Q: What does rev-vdW-DF2 give for Mg₃Sb₂S [No. 187]?
A: The average volume per atom is 28.8 Å³ per atom.

Task: estimate the r2SCAN+U result for CuCoInO4 [P1].
Answer: average volume per atom 11.5 Å³ per atom

Q: What does r2SCAN give for Zn₂MoO₅ [No. 5]?
A: The average volume per atom is 11.3 Å³ per atom.

Task: estimate the r2SCAN+rVV10 result for Bi₂PdHfO₆ [No. 14].
Answer: average volume per atom 13.7 Å³ per atom

Q: What does r2SCAN+rVV10 give for PtHfTeSe₆ [No. 10]?
A: The average volume per atom is 27.0 Å³ per atom.

Q: What does r2SCAN+rVV10 give for Ga₂AlSbTe₆ [No. 1]?
A: The average volume per atom is 31.8 Å³ per atom.

Q: What does r2SCAN give for Cd₂SnSiP₄ [No. 82]?
A: The average volume per atom is 23.3 Å³ per atom.

Q: What does r2SCAN+rVV10 give for BiIrO3 [Cmcm]?
A: The average volume per atom is 12.2 Å³ per atom.

Q: What does r2SCAN give for MoMnGa8 [Pm-3m]?
A: The average volume per atom is 18.4 Å³ per atom.

Q: What does r2SCAN give for LiTiO₂ [No. 8]?
A: The average volume per atom is 9.1 Å³ per atom.

Task: estimate the r2SCAN result for FeInO₃ [No. 160].
Answer: average volume per atom 11.8 Å³ per atom
In experiments on FeInO3 (P63/mmc), the volume is 11.67 Å³/atom (296 K, diffraction).

Q: What does r2SCAN give for epsilon-Fe₂N?
A: The average volume per atom is 10.1 Å³ per atom.
In the lab, it shows a volume of 9.75 Å³/atom (diffraction).

Task: estimate the r2SCAN+U result for CuOs₃O₈ [No. 65].
Answer: average volume per atom 10.6 Å³ per atom

Q: What does r2SCAN give for SrBi₃ [No. 221]?
A: The average volume per atom is 32.2 Å³ per atom.

Q: What does r2SCAN give for Ti3B [Cmcm]?
A: The average volume per atom is 14.2 Å³ per atom.

Task: estimate the r2SCAN+rVV10 result for YC₃N₅ [No. 14].
Answer: average volume per atom 9.8 Å³ per atom